## ZnAlAsTe in Pmn21
DFT (r2SCAN) results
bulk modulus: 61 GPa

## HfTaCo2SnBi in P-4m2
DFT (r2SCAN) results
net moment: 0.00 μB per atom

## Mg2HfIr2Cu in P4/mmm
DFT (r2SCAN) results
phonon-limited resistivity at 300 K along the best direction in r2SCAN: 6.64 μΩ cm
ratio of the highest to the lowest resistivity by direction in r2SCAN: 2.05
phonon-limited resistivity at 77 K by Ziman's formula in r2SCAN: 1.83 μΩ cm
rise of the phonon-limited resistivity with temperature at 300 K in r2SCAN: 0.357 % per K
Drude lifetime of the electrons at 300 K in r2SCAN: 23.0 fs
plasma energy in r2SCAN: 4.59 eV

## CaMgZn2O4 in Cmc21
r2SCAN, for one domain at 0 K results
size of the longitudinal piezoelectric coefficient d along c: 25.5 pC/N

## B-phase VO2
DFT (r2SCAN) results
ratio of the second-greatest to the greatest of the three principal plasma energies: 0.34
share of sunlight that a flat surface absorbs: 73 %
transmittance of daylight through a film 10 nm thick: 78 %
plasmonic quality −ε1/ε2 at 633 nm: 0.00
reflectance at 633 nm: 19 %
contrast of the reflectance between polarisations at 633 nm: 27 points

## MgMn4S5 in I4/mmm
r2SCAN, quasi-harmonic to first order results
mean linear thermal expansion at 300 K by r2SCAN: 15.5 10⁻⁶/K
mean linear thermal expansion from 300 to 1000 K by r2SCAN: 16.3 10⁻⁶/K
mean Grüneisen parameter at 300 K by r2SCAN: 1.71
thermal pressure coefficient at 300 K by r2SCAN: 3.77 MPa/K

## YSbTe4 in P4/nmm
r2SCAN+rVV10 results
energy of formation: -0.71 eV per atom

## Sn2O in R-3m
DFT (r2SCAN) results
density: 4.41 g/cm³
energy above competing phases: 390 meV/atom
cohesive energy: 3.67 eV/atom
states at Fermi level: 0.07 per eV per atom

## Sn3GeS4 in R3
r2SCANh results
electronic permittivity: 9.21
lowest optical vibration at Γ: 35 cm⁻¹
highest vibration at Γ, with the longitudinal shift: 312 cm⁻¹

## CsIO3 in R3m
r2SCAN+rVV10 results
volume: 19.7 Å³ per atom
lab value: volume = 20.37 Å³/atom (296 K, diffraction)

## TlNbO2F2 in Cm
r2SCAN+rVV10 results
energy of formation: -2.73 eV per atom

## NaGaBiSb3 in Pnma, (103) surface
r2SCAN+rVV10 results
surface energy: 0.55 J/m²

## MgAs2O6 in P-31m
hybrid DFT (HSE06) results
volume: 9.9 Å³ per atom

## TaNb5InSn in Pmm2
DFT (r2SCAN) results
net moment: 0.00 μB per atom

## Mg4HgCd2ZnSb16 (310) in P1
r2SCAN+rVV10 results
remark: perhaps lowered by a distortion
surface energy: 0.64 J/m²

## Ag2GaBTe4 in I-4, (110) surface
DFT (r2SCAN) results
surface energy: 0.26 J/m²

## MgNb2O4 in Pnnm
DFT (r2SCAN) results
density: 5.83 g/cm³
energy above competing phases: -10 meV/atom
cohesive energy: 6.46 eV/atom

## Cu3Ga in P63/mmc
DFT (r2SCAN) results
shear modulus: 52 GPa
Young's modulus: 139 GPa

## Mg3HgSe4 in P-43m
DFT (r2SCAN) results
net moment: 0.00 μB per atom

## SrMg(TeO3)2 in P21/c
DFT (r2SCAN) results
density: 5.19 g/cm³
energy above competing phases: 15 meV/atom
cohesive energy: 4.51 eV/atom

## LiCuO2 in P63/m, temperature: 300
hybrid DFT (HSE06) results
lattice thermal conductivity along c at 300 K by the Boltzmann equation in HSE06: 71.87 W/(m K)

## Sc3HfN4 in Pm-3m
phonons alone in r2SCAN, at 300 K results
mean free path of electrons at 300 K in r2SCAN: 16.5 nm

## CaMgScN2 in P3m1
DFT (r2SCAN) results
shear modulus: 36 GPa
Young's modulus: 92 GPa

## Na2Ca2N (0001) in R-3m
DFT (r2SCAN) results
work function: 2.83 eV